Calculated properties

Formula & Space group & Case & measured & Method & Remark & Result \\
\hline
2H-germanium carbide & - & (10$\bar{1}$0) face, 14.0 Å film, hydrogen-capped & - & LDA & - & ionisation energy 4.39 eV \\
L12 SnMg$_{3}$ & - & neutral Sn-on-Mg antisite (Sn$_{Mg}$), 32-atom cell & - & LAK & doubtful & DOS near E$_{F}$ (about ±0.4 eV) 0.378 states/eV per atom \\
Nb$_{3}$CN$_{2}$ & P$\bar{6}$m2 & (11$\bar{2}$0) face, 4.5 Å film & - & r²SCAN+D3(BJ) & - & work function Φ 3.87 eV \\
SnGeO4 & P-421m & - & - & SevenNet-l3i5+D3(BJ) (machine-learned potential) & - & E$_{f}$ -1.70 eV/atom \\
cadmium tin arsenide & R$\bar{3}$m & - & - & PET-OMAD-S (machine-learned potential) & - & volume per atom 22.3 Å3/atom \\
cobalt disilicide & I4/mmm & Ge-on-Si substitution (Ge$_{Si}$), under +1% of biaxial strain in the (001) plane, 1 in 16 & - & PBE & - & DOS near E$_{F}$ (about ±0.4 eV) 0.358 states/eV per atom \\
cesium aluminate & Fd$\bar{3}$m & neutral O vacancy (V$_{O}$), 32-atom cell, from the pure elements & - & PBEsol & doubtful: it includes the strain energy of another functional's geometry & formation enthalpy 6.27 eV \\
Cu$_{7}$AgO$_{4}$ & C2/m & neutral Ag-on-Cu antisite (Ag$_{Cu}$) (site 4 of 4), 36-atom cell, from the pure elements & - & PBEsol & - & formation enthalpy 0.64 eV \\
InScN$_{2}$ & R$\bar{3}$m & neutral In-on-Sc antisite (In$_{Sc}$), under +1.6% of biaxial strain in the (0001) plane ({111} on the underlying cubic axes), 28-atom cell & - & HSE06 & - & calculated maximum bandgap in the neighbourhood of the Fermi energy 2.914 eV; calculated ε(lowest unoccupied) − ε(highest occupied) 2.914 eV \\
C40 tantalum disilicide & - & (0001) face, 8.8 Å film & TaSi2 (P6422): work function = 4.75 eV & r²SCAN+SOC & - & work function Φ 4.22 eV \\
CoIr & - & slab cut parallel to the (001) plane, about 9 Å thick ({311} on the underlying cubic axes) & - & PBE & - & DOS near E$_{F}$ (about ±0.2 eV) 1.671 states/eV per atom; spin polarization near the Fermi level -12.54 %; maximum local spin moment 1.503 μ_B \\
AlScN$_{2}$ & P4/mmm & - & - & PBE & - & volume per atom 10.2 Å3/atom \\
pentatantalum trisilicide & Fmmm & Ge-on-Si substitution (Ge$_{Si}$) (9-fold site), 1 in 12 & - & PBEsol & - & substitution energy 0.77 eV \\
NiFeBa$_{2}$F$_{8}$ & Cm & - & - & PBE & - & E$_{f}$ -3.03 eV/atom \\
Ba$_{2}$Te$_{3}$ & I4$_{1}$md & - & - & PET-OMAD-S (machine-learned potential) & - & volume per atom 36.0 Å3/atom \\
MgZn3O4 & I-42m & neutral Mg-on-Zn antisite (site 1 of 2), 32-atom cell, from the pure elements & - & PBEsol & - & formation enthalpy -2.41 eV \\
AlGa2P3 & Cmc21 & - & - & PBEsol & - & mixing enthalpy with respect to P63mc GaP and P63mc AlP 2.221 meV atom⁻¹ \\
Al$_{5}$PAs$_{2}$Sb$_{2}$ & Cm & - & - & HSE06 & - & calculated maximum bandgap in the neighbourhood of the Fermi energy 1.634 eV; calculated ε(lowest unoccupied) − ε(highest occupied) 1.634 eV \\
PtPd$_{3}$Ge$_{2}$Si$_{2}$ & Pm & - & - & PBE & - & volume per atom 16.0 Å3/atom \\
Pt$_{3}$ZrSi$_{4}$ & Pm & neutral Pt-on-Si antisite (Pt$_{Si}$) (site 4 of 4), 32-atom cell, from the pure elements & - & PET-MAD-S 1.6 (machine-learned potential) & - & formation enthalpy 0.09 eV \\
tin dioxide & P3$_{2}$21 & (0001) face, 10.4 Å film & - & PBEsol & - & surface formation energy 0.58 J/m^2 \\
Ge$_{4}$NF$_{4}$Cl & Cm & 2D sheet, 2 layers & - & LDA & doubtful & EA 2.65 eV \\
orthorhombic BaF2 & Pnma & (001) surface, 4.0 Å film & bulk BaF2 (Fm-3m): smallest direct gap = 11.0 eV (far-UV reflectance) & HSE03 & - & calculated direct band gap 7.903 eV \\
B2 cesium chloride & - & neutral Cs vacancy (V$_{Cs}$), 32-atom cell, Cl-rich & - & r²SCAN & doubtful: it includes the strain energy of another functional's geometry & formation enthalpy 0.86 eV \\
SnSiGe$_{2}$ & R3m & (11$\bar{2}$0) face, 6.2 Å film, hydrogen-capped & - & MACE-MPA-0 (machine-learned potential) & - & surface energy referenced to the bulk and molecular H$_{2}$ 0.225 J/m^2 \\
HfZrSe3Te & P3m1 & Bi substituting for Te, 1 in 4 & - & r²SCAN+D3(BJ) & - & DOS near E$_{F}$ (about ±0.4 eV) 0.219 states/eV per atom \\
silicon-III & - & (110) face, 7.1 Å film, hydrogen-capped & - & LDA & - & ionisation energy 4.83 eV \\
Ge$_{7}$Si & P3m1 & neutral Ge vacancy (V$_{Ge}$) (site 3 of 7), 32-atom cell & - & HSE06 & doubtful: the moment doesn't fit the electron count, so bands are partly filled on this k-mesh & calculated ε(lowest unoccupied) − ε(highest occupied) 0.000 eV; net magnetic moment of the simulation cell (spin only) 1 μ_B; maximum local spin moment 0.192 μ_B \\
HgTi$_{2}$C$_{2}$ & P4mm & neutral C self-interstitial (C$_{i}$), 40-atom cell, from the pure elements & - & PET-OMat-S (machine-learned potential) & - & formation enthalpy 1.57 eV \\
wurtzite indium arsenide & - & (10$\bar{1}$0) face, 3.7 Å film & InAs (F-43m): ionisation energy = 5.3 eV (photoemission threshold) & PBE & - & ionisation energy 4.96 eV \\
Ga$_{5}$In$_{3}$Te$_{2}$Se$_{2}$S$_{4}$ & P3m1 & - & - & LDA & doubtful: it includes the strain energy of another functional's geometry & mixing enthalpy with respect to P3m1 In$_{4}$TeSeS$_{2}$ and P3m1 Ga$_{4}$TeSeS$_{2}$ 26.78 meV atom⁻¹ \\
rutile chromium dioxide & - & - & volume = 9.50 Å³/atom (diffraction) & MACE-MPA-0 (machine-learned potential) & - & volume per atom 10.1 Å3/atom \\